Relaxed structures from a DFT study of interstitial K in GeAsSe (Pnna)

They can include metastable forms and reference structures, such as a clean host or a free molecule. Learned potentials proposed many of the starting structures, and made any amorphous part.

A periodic cell (As16Ge16KSe16, charge +1), relaxed in r2SCAN+rVV10 with forces of up to 0.15 eV/Å left:
49
Lattice="10.1717 0 0 0 10.1885 0 0 0 11.9088" pbc="T T T"
K 9.466 0.387 0.632
Se 2.376 1.416 1.375
Se 5.492 8.668 1.355
Se 7.018 1.89 1.573
As 9.858 4.21 1.645
As 3.042 5.949 1.648
As 8.121 5.945 1.602
Se 0.803 8.25 1.619
As 4.77 4.22 1.662
Ge 6.357 0.033 2.911
Ge 4.135 7.657 3.049
Ge 1.474 10.113 2.988
Ge 3.672 2.529 3.052
Ge 9.221 7.547 3.104
Ge 8.693 2.656 3.151
Ge 6.436 5.12 3.246
Ge 1.347 5.102 3.254
As 9.835 0.878 4.429
As 8.103 9.312 4.402
As 4.765 0.921 4.558
As 3.095 9.288 4.593
Se 2.216 3.443 4.681
Se 5.565 6.747 4.708
Se 7.367 3.645 4.838
Se 0.358 6.574 4.821
Se 10.031 3.801 7.079
Se 8.009 6.811 7.211
Se 4.699 3.641 7.275
Se 3.006 6.835 7.325
As 7.156 0.951 7.371
As 0.521 9.444 7.386
As 2.272 1.01 7.452
As 5.439 9.352 7.494
Ge 8.973 5.214 8.649
Ge 1.191 2.783 8.743
Ge 8.925 0.143 8.845
Ge 3.871 5.232 8.819
Ge 6.16 2.651 8.869
Ge 6.612 7.731 8.894
Ge 1.524 7.793 8.923
Ge 3.847 0.127 9.141
Se 9.63 1.996 10.165
As 7.308 4.322 10.269
As 0.403 6.104 10.31
As 2.145 4.37 10.37
As 5.581 6.079 10.371
Se 8.132 8.74 10.44
Se 4.811 1.706 10.6
Se 2.83 8.808 10.638

A periodic cell (As16Ge16KSe16, charge -1), relaxed in r2SCAN+rVV10:
49
Lattice="10.1717 0 0 0 10.1885 0 0 0 11.9088" pbc="T T T"
K 3.757 0.038 0.722
Se 7.017 1.483 1.278
As 9.722 4.292 1.427
Se 0.31 8.793 1.433
As 7.996 5.987 1.537
As 4.691 4.125 1.649
As 2.997 5.906 1.604
Se 5.753 8.243 1.632
Se 1.712 1.9 1.772
Ge 8.79 2.362 2.853
Ge 9.084 7.641 2.993
Ge 6.402 10.151 2.952
Ge 1.192 5.061 3.1
Ge 1.109 0.027 3.176
Ge 3.513 2.622 3.212
Ge 6.413 5.025 3.203
Ge 4.067 7.469 3.164
As 4.652 0.837 4.491
As 2.952 9.221 4.502
Se 7.375 3.406 4.578
Se 0.353 6.681 4.612
As 7.967 9.179 4.562
Se 2.151 3.695 4.821
Se 5.393 6.442 4.822
As 9.648 0.753 4.862
Se 4.803 3.658 7.195
Se 2.645 6.574 7.239
As 0.427 9.448 7.175
Se 8.153 6.641 7.349
As 5.639 9.379 7.317
As 2.17 0.987 7.364
As 7.315 1.024 7.428
Se 9.777 3.553 7.424
Ge 3.759 5.149 8.717
Ge 6.201 2.688 8.836
Ge 6.636 7.702 8.836
Ge 3.875 10.186 8.825
Ge 8.996 0.035 8.938
Ge 1.27 7.68 8.938
Ge 1.125 2.555 8.958
Ge 8.966 5.124 9.011
Se 4.652 1.684 10.33
As 5.443 6.098 10.277
Se 3.203 8.448 10.28
As 2.244 4.169 10.429
As 7.122 4.296 10.448
Se 8.03 8.691 10.484
Se 9.948 1.459 10.578
As 0.505 5.894 10.611

A periodic cell (As16Ge16KSe16, atomic moments summing to 0.5 μB), relaxed in r2SCAN+rVV10 with forces of up to 0.11 eV/Å left:
49
Lattice="10.1717 0 0 0 10.1885 0 0 0 11.9088" pbc="T T T"
K 3.709 10.15 0.708
Se 7.2 1.466 1.356
Se 0.316 8.733 1.376
As 9.748 4.261 1.548
As 2.984 5.909 1.601
As 8.018 5.954 1.577
Se 5.776 8.241 1.609
Se 1.746 1.936 1.71
As 4.697 4.15 1.659
Ge 1.12 0.033 3.05
Ge 8.72 2.469 2.99
Ge 9.105 7.64 3.001
Ge 6.41 10.126 2.961
Ge 4.066 7.489 3.137
Ge 3.522 2.626 3.199
Ge 1.239 5.078 3.177
Ge 6.39 5.056 3.231
As 2.924 9.247 4.447
As 4.644 0.835 4.47
Se 0.381 6.719 4.642
As 8.01 9.212 4.563
As 9.665 0.828 4.695
Se 7.293 3.438 4.666
Se 2.182 3.664 4.846
Se 5.392 6.501 4.824
Se 4.798 3.59 7.203
Se 2.731 6.551 7.156
Se 8.102 6.654 7.31
As 0.401 9.378 7.347
As 5.637 9.385 7.34
As 2.129 0.948 7.378
Se 9.764 3.52 7.374
As 7.34 1 7.463
Ge 3.79 5.126 8.694
Ge 3.871 0.023 8.834
Ge 1.369 7.602 8.82
Ge 6.623 7.695 8.849
Ge 1.096 2.557 8.948
Ge 6.203 2.659 8.865
Ge 8.925 5.109 8.915
Ge 8.964 0.032 9.053
Se 3.125 8.45 10.242
As 5.44 6.074 10.279
Se 4.647 1.682 10.377
As 2.198 4.226 10.38
As 7.143 4.302 10.43
As 0.455 5.956 10.48
Se 7.986 8.664 10.543
Se 9.925 1.517 10.619

A periodic cell (As16Ge16KSe16, charge +1), relaxed in r2SCAN+rVV10 with forces of up to 0.13 eV/Å left:
49
Lattice="10.1717 0 0 0 10.1885 0 0 0 11.9088" pbc="T T T"
Se 2.282 1.505 1.329
Se 0.304 8.597 1.339
Se 7.161 1.611 1.564
As 9.736 4.206 1.594
As 2.99 5.907 1.571
As 4.732 4.174 1.651
As 8.003 5.955 1.669
Se 5.652 8.351 1.71
Ge 1.272 10.166 2.808
Ge 3.6 2.499 3.047
Ge 8.709 2.579 3.103
Ge 1.269 5.071 3.144
Ge 9.131 7.641 3.065
Ge 6.369 10.155 3.098
Ge 3.959 7.52 3.156
Ge 6.341 5.077 3.297
As 9.854 0.914 4.472
As 2.855 9.26 4.478
As 4.599 0.831 4.567
Se 2.128 3.472 4.647
As 8.127 9.323 4.575
Se 0.427 6.67 4.667
Se 7.312 3.518 4.772
Se 5.305 6.539 4.836
Se 4.772 3.697 7.101
Se 7.908 6.598 7.117
Se 9.702 3.484 7.243
Se 2.901 6.801 7.258
As 2.017 0.943 7.351
As 0.357 9.305 7.389
As 7.186 0.925 7.545
As 5.454 9.36 7.518
Ge 3.767 5.14 8.682
Ge 8.848 5.126 8.704
Ge 6.061 2.705 8.82
Ge 6.579 7.58 8.808
Ge 0.972 2.576 8.893
Ge 1.459 7.713 8.904
Ge 8.938 0.002 9.032
Ge 3.648 0.124 8.954
Se 4.278 2.02 10.29
As 2.069 4.289 10.284
As 7.153 4.295 10.341
As 0.349 6.023 10.286
As 5.413 6.029 10.313
Se 8.278 8.326 10.366
Se 9.802 1.552 10.594
Se 2.791 8.809 10.571
K 5.984 10.048 11.279

A periodic cell (As16Ge16KSe16, charge +1), relaxed in r2SCAN+rVV10 with forces of up to 0.14 eV/Å left:
49
Lattice="10.1717 0 0 0 10.1885 0 0 0 11.9088" pbc="T T T"
K 3.934 0.025 0.661
Se 7.322 1.429 1.339
Se 0.324 8.677 1.311
Se 1.821 1.916 1.581
As 4.722 4.176 1.602
As 9.781 4.188 1.635
As 2.986 5.913 1.569
As 8.062 5.918 1.613
Se 5.858 8.205 1.602
Ge 1.175 0.027 2.896
Ge 6.465 10.105 2.939
Ge 8.669 2.494 3.014
Ge 9.154 7.634 3.003
Ge 3.553 2.631 3.114
Ge 4.087 7.5 3.087
Ge 1.29 5.088 3.205
Ge 6.373 5.066 3.225
As 4.671 0.845 4.398
As 2.942 9.277 4.361
As 9.758 0.897 4.537
As 8.095 9.264 4.54
Se 7.239 3.419 4.663
Se 0.43 6.737 4.654
Se 2.231 3.625 4.805
Se 5.381 6.518 4.807
Se 4.802 3.592 7.116
Se 2.812 6.621 7.107
Se 8.024 6.698 7.249
Se 9.732 3.505 7.256
As 5.564 9.364 7.342
As 2.049 0.884 7.351
As 7.298 0.942 7.441
As 0.312 9.301 7.428
Ge 3.799 5.11 8.623
Ge 3.802 0.026 8.825
Ge 6.178 2.647 8.795
Ge 8.873 5.104 8.765
Ge 1.427 7.591 8.764
Ge 6.562 7.684 8.847
Ge 1.03 2.552 8.869
Ge 8.887 0.023 9.099
Se 4.541 1.768 10.282
As 2.139 4.253 10.263
As 7.151 4.288 10.346
As 0.399 5.993 10.31
As 5.415 6.027 10.256
Se 3.007 8.512 10.29
Se 9.856 1.578 10.583
Se 7.893 8.661 10.566

A periodic cell (As16Ge16KSe16, atomic moments summing to 0.5 μB), relaxed in r2SCAN+rVV10:
49
Lattice="10.1717 0 0 0 10.1885 0 0 0 11.9088" pbc="T T T"
K 8.222 9.783 0.504
Se 2.083 1.586 1.323
Se 5.212 8.908 1.326
As 4.632 4.299 1.475
As 8.067 5.932 1.509
As 2.905 6.01 1.539
Se 0.593 8.403 1.471
Se 6.872 1.978 1.631
As 9.793 4.185 1.583
Ge 1.273 0.02 2.88
Ge 6.148 0.135 3.011
Ge 3.61 2.544 2.958
Ge 9.133 7.549 3.038
Ge 3.959 7.712 2.965
Ge 8.62 2.664 3.12
Ge 6.314 5.124 3.086
Ge 1.28 5.102 3.177
As 9.684 0.859 4.406
As 7.953 9.269 4.376
Se 5.486 6.802 4.535
As 2.856 9.275 4.518
Se 2.204 3.524 4.642
As 4.523 0.898 4.667
Se 0.294 6.586 4.736
Se 7.266 3.712 4.752
Se 7.714 6.321 7.003
Se 9.831 3.415 7.205
Se 3.049 6.549 7.203
As 5.532 9.338 7.237
As 0.623 9.366 7.241
As 7.264 0.914 7.289
As 2.317 0.985 7.436
Se 4.69 3.407 7.352
Ge 8.848 5.036 8.616
Ge 6.447 7.494 8.656
Ge 1.573 7.628 8.722
Ge 9.013 10.147 8.73
Ge 1.1 2.548 8.889
Ge 6.239 2.479 8.912
Ge 3.853 5.034 8.851
Ge 3.944 10.129 8.98
Se 8.328 8.244 9.955
As 0.352 6.029 10.149
Se 9.817 1.442 10.432
As 7.293 4.18 10.356
As 2.053 4.262 10.367
As 5.556 5.917 10.401
Se 2.944 8.552 10.439
Se 4.956 1.364 10.579

A periodic cell (As16Ge16KSe16, atomic moments summing to 0.5 μB), relaxed in r2SCAN+rVV10 with forces of up to 0.11 eV/Å left:
49
Lattice="10.1717 0 0 0 10.1885 0 0 0 11.9088" pbc="T T T"
Se 5.305 8.745 1.286
Se 7.267 1.585 1.397
Se 0.429 8.658 1.442
As 4.661 4.239 1.463
As 8.146 5.909 1.464
As 2.919 5.972 1.529
As 9.841 4.133 1.675
Se 1.932 1.874 1.842
Ge 6.286 0.014 2.869
Ge 6.371 5.12 3
Ge 9.097 7.6 2.971
Ge 3.998 7.663 2.957
Ge 1.213 0.007 3.115
Ge 8.645 2.518 3.103
Ge 3.761 2.659 3.198
Ge 1.332 5.106 3.235
As 7.918 9.188 4.428
Se 5.523 6.72 4.523
As 4.694 0.819 4.607
As 9.608 0.807 4.606
Se 7.176 3.586 4.631
As 2.962 9.25 4.553
Se 0.338 6.711 4.66
Se 2.426 3.775 4.838
Se 9.868 3.638 7.112
Se 2.911 6.501 7.101
As 5.626 9.302 7.222
Se 4.713 3.429 7.291
Se 7.981 6.694 7.257
As 7.283 0.922 7.363
As 2.184 0.895 7.478
As 0.463 9.304 7.451
Ge 8.885 5.09 8.708
Ge 1.028 2.647 8.789
Ge 3.86 5.075 8.756
Ge 1.56 7.524 8.751
Ge 6.18 2.502 8.909
Ge 6.558 7.663 8.933
Ge 3.996 10.079 8.864
Ge 8.884 10.183 8.973
Se 3.317 8.212 10.242
Se 9.527 1.847 10.344
As 2.111 4.236 10.322
As 7.253 4.187 10.344
As 0.396 5.993 10.288
As 5.524 5.887 10.385
Se 4.839 1.375 10.537
Se 8.079 8.649 10.562
K 1.778 0.333 11.277

A periodic cell (As16Ge16KSe16, charge -1), relaxed in r2SCAN+rVV10 with forces of up to 0.12 eV/Å left:
49
Lattice="10.1717 0 0 0 10.1885 0 0 0 11.9088" pbc="T T T"
As 4.599 4.36 1.094
Se 0.299 8.793 1.132
Se 7.282 1.415 1.197
Se 2.087 1.694 1.308
As 2.907 6.094 1.335
Se 5.506 8.584 1.301
As 8.154 5.938 1.48
As 9.819 4.158 1.61
Ge 1.294 0.042 2.76
Ge 6.227 5.07 2.788
Ge 9.199 7.74 2.809
Ge 8.612 2.418 2.864
Ge 3.787 2.56 2.852
Ge 4.022 7.643 2.886
Ge 6.314 10.176 2.86
Ge 1.445 5.111 3.026
Se 6.809 3.23 4.247
Se 0.734 6.989 4.347
As 9.767 0.894 4.399
As 2.944 9.272 4.364
As 8.063 9.266 4.366
As 4.655 0.784 4.544
Se 5.405 6.516 4.487
Se 2.339 3.631 4.593
K 8.789 5.125 5.237
As 5.636 9.496 7.229
Se 4.877 3.653 7.362
Se 2.952 6.609 7.363
As 2.114 0.933 7.473
As 7.365 1.025 7.504
As 0.409 9.294 7.545
Se 9.784 3.51 7.564
Se 8.08 6.841 7.576
Ge 3.927 0.035 8.881
Ge 6.232 2.593 9.009
Ge 3.916 5.121 8.954
Ge 8.901 5.178 9.029
Ge 1.567 7.668 8.981
Ge 1.137 2.508 9.092
Ge 6.362 7.79 9.082
Ge 8.919 0.017 9.168
Se 4.699 1.588 10.515
As 2.169 4.245 10.474
As 0.492 6.043 10.498
Se 3.095 8.665 10.496
As 7.264 4.198 10.568
Se 9.93 1.506 10.724
As 5.529 5.91 10.664
Se 7.976 8.698 10.691

A periodic cell (As16Ge16KSe16, charge -1), relaxed in r2SCAN+rVV10:
49
Lattice="10.1717 0 0 0 10.1885 0 0 0 11.9088" pbc="T T T"
K 4.136 0.3 0.674
As 4.64 4.371 1.426
Se 0.339 8.697 1.426
Se 7.259 1.394 1.493
Se 1.737 1.898 1.52
As 8.089 5.98 1.637
As 2.901 6.084 1.551
As 9.769 4.198 1.656
Se 5.814 8.299 1.732
Ge 1.228 0.091 2.956
Ge 3.725 2.552 2.987
Ge 8.654 2.523 3.064
Ge 6.294 5.101 3.116
Ge 9.181 7.632 3.096
Ge 1.335 5.074 3.198
Ge 4.02 7.56 3.152
Ge 6.421 10.116 3.2
As 2.918 9.287 4.494
As 9.782 0.95 4.589
Se 7.187 3.5 4.641
Se 2.362 3.603 4.705
Se 0.412 6.632 4.719
As 8.174 9.262 4.652
As 4.691 0.766 4.788
Se 5.349 6.494 4.795
As 5.614 9.482 7.124
Se 4.938 3.785 7.167
As 1.994 0.931 7.333
Se 9.769 3.67 7.304
Se 2.941 6.664 7.264
As 7.373 0.984 7.438
Se 7.949 6.801 7.441
As 0.329 9.274 7.488
Ge 3.859 0.083 8.667
Ge 6.3 2.714 8.778
Ge 3.927 5.152 8.819
Ge 1.03 2.609 8.869
Ge 8.884 5.213 8.875
Ge 1.52 7.655 8.879
Ge 8.891 0.004 9.143
Ge 6.404 7.809 9.084
Se 4.566 1.83 10.139
As 2.165 4.244 10.32
Se 3.106 8.687 10.323
As 0.478 6.038 10.398
As 7.284 4.202 10.469
As 5.533 5.911 10.543
Se 9.875 1.61 10.574
Se 8.054 8.679 10.718

A periodic cell (As16Ge16KSe16, charge +1), relaxed in r2SCAN+rVV10 with forces of up to 0.14 eV/Å left:
49
Lattice="10.1717 0 0 0 10.1885 0 0 0 11.9088" pbc="T T T"
Se 0.276 8.669 1.208
Se 2.233 1.53 1.267
Se 5.554 8.548 1.329
Se 7.217 1.576 1.383
As 3.067 5.865 1.434
As 9.741 4.192 1.501
As 4.799 4.133 1.574
As 8.004 5.929 1.559
Ge 1.263 10.164 2.752
Ge 3.663 2.441 2.923
Ge 4.055 7.588 2.904
Ge 9.074 7.691 2.869
Ge 6.354 10.154 2.874
Ge 8.694 2.526 2.988
Ge 1.316 5.075 2.969
Ge 6.379 5.07 3.22
As 2.909 9.224 4.35
As 9.813 0.866 4.413
Se 0.515 6.816 4.39
As 8.055 9.29 4.436
As 4.651 0.807 4.458
Se 2.126 3.409 4.464
Se 7.367 3.527 4.698
Se 5.371 6.644 4.657
K 1.231 5.147 6.731
Se 7.875 6.555 7.313
Se 4.782 3.612 7.355
As 2.163 0.9 7.606
Se 9.433 3.14 7.56
Se 3.262 7.042 7.591
As 0.403 9.336 7.575
As 7.204 0.89 7.676
As 5.475 9.328 7.669
Ge 8.761 5.026 8.88
Ge 3.898 5.151 8.912
Ge 6.593 7.626 9.043
Ge 0.994 2.457 9.108
Ge 6.098 2.577 9.08
Ge 1.524 7.781 9.098
Ge 8.907 0 9.227
Ge 3.799 0.034 9.271
As 0.366 5.99 10.321
As 2.09 4.268 10.374
As 5.496 6.005 10.544
As 7.175 4.229 10.556
Se 4.625 1.7 10.719
Se 8.085 8.509 10.658
Se 9.848 1.49 10.816
Se 2.811 8.749 10.828

A periodic cell (As16Ge16KSe16, atomic moments summing to 0.5 μB), relaxed in r2SCAN+rVV10:
49
Lattice="10.1717 0 0 0 10.1885 0 0 0 11.9088" pbc="T T T"
K 8.181 9.635 0.586
Se 2.022 1.513 1.378
Se 5.157 8.837 1.386
As 4.59 4.239 1.526
As 9.747 4.123 1.642
As 2.858 5.946 1.597
As 8.026 5.875 1.583
Se 0.566 8.319 1.565
Se 6.852 1.885 1.655
Ge 3.568 2.472 2.994
Ge 3.908 7.645 3.032
Ge 1.232 10.143 2.955
Ge 6.11 0.066 3.058
Ge 6.266 5.055 3.144
Ge 9.096 7.473 3.127
Ge 8.574 2.587 3.165
Ge 1.239 5.029 3.237
As 7.906 9.204 4.443
As 9.636 0.794 4.472
Se 5.433 6.723 4.6
As 2.824 9.221 4.59
As 4.492 0.847 4.713
Se 2.171 3.445 4.691
Se 7.2 3.615 4.795
Se 0.257 6.497 4.815
Se 7.65 6.24 7.047
As 7.199 0.862 7.336
Se 9.782 3.348 7.269
Se 2.985 6.484 7.268
As 0.565 9.311 7.302
As 5.469 9.286 7.288
Se 4.628 3.347 7.411
As 2.254 0.931 7.5
Ge 8.79 4.973 8.669
Ge 6.372 7.424 8.687
Ge 1.508 7.569 8.784
Ge 8.942 10.091 8.779
Ge 3.786 4.966 8.915
Ge 6.177 2.418 8.97
Ge 1.033 2.48 8.967
Ge 3.88 10.067 9.037
Se 8.247 8.183 9.984
As 0.283 5.973 10.211
As 7.234 4.121 10.412
As 1.985 4.204 10.435
As 5.498 5.858 10.45
Se 9.735 1.374 10.498
Se 2.884 8.491 10.498
Se 4.891 1.302 10.636

A periodic cell (As16Ge16KSe16, atomic moments summing to 0.5 μB), relaxed in r2SCAN+rVV10:
49
Lattice="10.1717 0 0 0 10.1885 0 0 0 11.9088" pbc="T T T"
K 3.533 9.949 0.639
Se 7.219 1.509 1.341
Se 0.294 8.811 1.362
As 9.777 4.285 1.507
As 4.743 4.181 1.618
As 3.023 5.932 1.562
As 8.048 5.988 1.574
Se 5.808 8.289 1.598
Se 1.823 1.948 1.658
Ge 6.435 10.169 2.948
Ge 1.152 0.086 3.031
Ge 8.752 2.504 2.958
Ge 9.122 7.689 2.993
Ge 1.27 5.108 3.134
Ge 4.098 7.51 3.12
Ge 3.572 2.653 3.151
Ge 6.415 5.078 3.213
As 4.658 0.853 4.445
As 2.937 9.26 4.435
Se 7.34 3.471 4.65
Se 0.417 6.75 4.606
As 8.034 9.257 4.564
As 9.691 0.88 4.669
Se 2.214 3.686 4.793
Se 5.413 6.515 4.81
Se 2.692 6.441 7.075
Se 4.803 3.528 7.184
As 2.14 0.931 7.319
Se 8.127 6.617 7.262
As 0.417 9.35 7.303
As 5.678 9.387 7.294
As 7.385 0.994 7.448
Se 9.782 3.48 7.355
Ge 3.788 5.082 8.65
Ge 1.375 7.548 8.736
Ge 3.888 0.004 8.77
Ge 6.634 7.663 8.792
Ge 1.123 2.517 8.926
Ge 6.208 2.616 8.865
Ge 8.941 5.082 8.881
Ge 8.993 10.172 9.028
Se 3.175 8.367 10.1
As 5.438 6.052 10.222
Se 4.659 1.604 10.377
As 2.218 4.195 10.365
As 7.149 4.292 10.4
As 0.483 5.937 10.433
Se 8 8.609 10.501
Se 9.978 1.449 10.597

A periodic cell (As16Ge16KSe16, charge -1), relaxed in r2SCAN+rVV10:
49
Lattice="10.1717 0 0 0 10.1885 0 0 0 11.9088" pbc="T T T"
K 3.958 0.255 0.65
As 4.554 4.35 1.407
Se 0.273 8.688 1.413
Se 7.177 1.39 1.454
Se 1.632 1.904 1.545
As 2.823 6.071 1.528
As 9.706 4.182 1.643
As 8.023 5.961 1.597
Se 5.722 8.3 1.67
Ge 1.137 0.076 2.964
Ge 3.641 2.542 2.981
Ge 8.573 2.507 3.037
Ge 6.224 5.089 3.078
Ge 3.95 7.553 3.118
Ge 9.097 7.614 3.067
Ge 6.338 10.104 3.146
Ge 1.264 5.073 3.191
As 2.849 9.273 4.477
As 9.674 0.926 4.577
Se 7.103 3.488 4.609
As 8.069 9.237 4.613
Se 2.31 3.618 4.704
Se 0.327 6.631 4.703
As 4.627 0.75 4.76
Se 5.303 6.5 4.753
Se 4.885 3.76 7.149
As 5.559 9.475 7.098
Se 2.886 6.646 7.212
As 1.942 0.925 7.298
Se 9.7 3.666 7.269
As 7.319 0.972 7.428
Se 7.873 6.795 7.422
As 0.268 9.273 7.445
Ge 3.803 0.074 8.637
Ge 0.975 2.608 8.825
Ge 6.238 2.694 8.772
Ge 3.873 5.149 8.781
Ge 8.817 5.203 8.848
Ge 1.457 7.636 8.818
Ge 6.354 7.814 9.083
Ge 8.85 10.18 9.125
Se 4.514 1.795 10.137
As 2.113 4.236 10.28
Se 3.048 8.652 10.266
As 7.217 4.199 10.449
As 0.424 6.028 10.354
Se 9.835 1.607 10.542
As 5.467 5.907 10.516
Se 8.041 8.652 10.702

A periodic cell (As16Ge16KSe16, charge +1), relaxed in r2SCAN+rVV10 with forces of up to 0.19 eV/Å left:
49
Lattice="10.1717 0 0 0 10.1885 0 0 0 11.9088" pbc="T T T"
K 3.719 10.09 0.704
Se 0.327 8.701 1.343
Se 7.288 1.467 1.379
As 2.979 5.918 1.618
As 8.054 5.926 1.638
Se 5.824 8.235 1.618
Se 1.795 1.954 1.654
As 4.714 4.177 1.652
As 9.77 4.195 1.668
Ge 1.148 0.048 2.955
Ge 9.142 7.648 3.021
Ge 6.428 10.126 2.957
Ge 8.651 2.506 3.051
Ge 4.08 7.507 3.129
Ge 3.545 2.64 3.173
Ge 1.276 5.091 3.247
Ge 6.374 5.076 3.263
As 4.655 0.846 4.446
As 2.926 9.28 4.403
As 9.718 0.9 4.583
As 8.061 9.264 4.553
Se 7.248 3.447 4.711
Se 0.412 6.753 4.679
Se 5.399 6.541 4.838
Se 2.221 3.643 4.858
Se 2.793 6.57 7.107
Se 4.799 3.549 7.194
Se 9.749 3.494 7.323
Se 8.054 6.679 7.284
As 2.091 0.901 7.402
As 5.608 9.378 7.366
As 7.33 0.966 7.494
As 0.346 9.321 7.459
Ge 3.809 5.113 8.659
Ge 8.888 5.098 8.826
Ge 1.438 7.574 8.762
Ge 3.848 0.015 8.858
Ge 1.056 2.55 8.936
Ge 6.187 2.632 8.881
Ge 6.593 7.685 8.868
Ge 8.916 0.018 9.141
As 2.157 4.266 10.316
As 5.432 6.041 10.28
Se 3.079 8.431 10.253
Se 4.603 1.688 10.393
As 7.159 4.295 10.405
As 0.416 6.01 10.357
Se 9.888 1.557 10.642
Se 7.924 8.646 10.595

A periodic cell (As32Ge32KSe32, charge +1), relaxed in r2SCAN+rVV10:
97
Lattice="10.1717 10.1885 0 10.1717 -10.1885 0 10.1717 0 -11.9088" pbc="T T T"
K 19.515 -9.907 -11.264
Se 15.597 -1.639 -10.561
Se 20.716 -1.638 -10.637
Se 25.781 -1.574 -10.642
Se 12.473 1.351 -10.594
Se 17.448 1.547 -10.622
Se 22.572 1.546 -10.612
As 19.914 -6.011 -10.358
As 18.174 -4.262 -10.36
As 23.285 -4.269 -10.428
Se 27.3 1.83 -10.376
As 14.857 4.171 -10.408
As 18.244 5.931 -10.37
As 14.883 -6.005 -10.255
Se 10.915 -2.005 -10.315
As 19.997 4.188 -10.341
As 13.15 -4.265 -10.233
Ge 16.556 -0.034 -9.118
Ge 21.612 -0.036 -9.149
Ge 26.621 -0.033 -9.062
Ge 19.307 -2.582 -8.962
Ge 24.373 -2.589 -8.991
Ge 11.618 -0.146 -8.965
Ge 13.784 2.507 -8.95
Ge 18.856 2.512 -8.962
Ge 23.939 2.478 -8.896
Ge 18.82 -7.586 -8.823
Ge 21.618 -5.118 -8.803
Ge 14.256 -2.578 -8.827
Ge 16.529 5.058 -8.805
Ge 19.326 7.495 -8.819
Ge 16.561 -5.117 -8.671
Ge 21.623 5.037 -8.659
As 9.799 0.819 -7.554
As 23.245 -0.958 -7.535
As 8.045 -0.899 -7.55
As 18.228 -0.905 -7.523
As 14.958 0.925 -7.486
As 19.961 0.851 -7.538
As 24.977 0.789 -7.44
Se 20.723 -3.538 -7.298
As 13.271 -0.872 -7.334
Se 12.314 3.44 -7.334
Se 17.425 3.472 -7.313
Se 15.631 6.67 -7.329
Se 15.703 -3.5 -7.188
Se 22.528 3.411 -7.223
Se 17.531 -6.606 -7.109
Se 10.456 -3.664 -7.1
Se 20.054 3.709 -4.894
Se 18.162 -3.531 -4.691
Se 7.95 -3.409 -4.677
Se 14.802 3.516 -4.708
Se 13.077 6.726 -4.657
Se 14.891 -6.652 -4.644
Se 13.088 -3.467 -4.629
As 20.771 -0.86 -4.553
As 17.263 0.861 -4.606
Se 9.828 3.501 -4.644
As 15.56 -0.913 -4.467
As 22.524 0.88 -4.53
As 5.452 -0.862 -4.391
As 10.542 -0.85 -4.39
As 7.208 0.873 -4.401
As 12.292 0.891 -4.402
Ge 11.278 -7.499 -3.276
Ge 8.892 -5.053 -3.28
Ge 8.899 5.095 -3.173
Ge 13.963 5.114 -3.181
Ge 13.996 -5.057 -3.147
Ge 16.722 -2.559 -3.075
Ge 19.019 0.056 -3.099
Ge 16.27 2.555 -3.103
Ge 6.555 -2.52 -2.964
Ge 11.648 -2.523 -2.978
Ge 6.129 2.569 -2.986
Ge 11.215 2.56 -2.954
Ge 11.629 7.682 -3.032
Ge 8.877 0.02 -2.78
Ge 13.96 0.006 -2.811
Ge 3.783 0.057 -2.819
Se 19.783 1.881 -1.782
As 17.399 4.217 -1.677
As 12.277 -5.969 -1.624
As 10.527 -4.221 -1.61
As 15.683 -4.186 -1.56
As 7.238 4.234 -1.554
As 12.301 4.266 -1.552
As 10.555 6.01 -1.585
As 15.647 5.957 -1.587
Se 18.206 -1.521 -1.513
Se 14.924 1.61 -1.373
Se 7.965 -1.572 -1.296
Se 13.049 -1.564 -1.308
Se 2.788 -1.489 -1.34
Se 4.694 1.64 -1.324
Se 9.785 1.621 -1.294
